DFT (r2SCAN) gives GdCu₂Al₃ (P6/mmm, no. 191) a net spin moment of 1.19 Bohr magnetons per atom.
DFT-PBEsol gives Eu₂BiSb₂ (Immm, no. 71) (+2% strain applied along the [010] axis) a net spin moment of 2.71 Bohr magnetons per atom.
DFT (r2SCAN) predicts that FeCo4Cu3 (Pmmm) (+3% biaxial strain in the (100) plane, other dimensions held) has a net spin moment of 1.32 Bohr magnetons per atom.
hybrid DFT (HSE06) predicts that IrTl₂AsO₈ (Cmmm, no. 65) has a net spin moment of 0.17 Bohr magnetons per atom.
r2SCAN-L predicts that Co2AgAl4 (R-3m) (spins ferromagnetic) has a net spin moment of 0.20 Bohr magnetons per atom.
In the lab, unstrained FeCo2Ga (Fm-3m) shows a saturation moment per atom of 1.292 μB. mBEEF gives FeCo₂Ga (Fm-3m, no. 225) (+1.6% (001) biaxial strain, out-of-plane dimension fixed) a net spin moment of 1.26 Bohr magnetons per atom.
hybrid DFT (HSE06) predicts that monoclinic double perovskite Sr₂CrSbO₆ (C2/m, no. 12) (parallel (FM) spin order) has a net spin moment of 0.30 Bohr magnetons per atom.
SCAN+rVV10 gives Co₂Ag₃Ir₃ (Amm2, no. 38) a net spin moment of 0.67 Bohr magnetons per atom.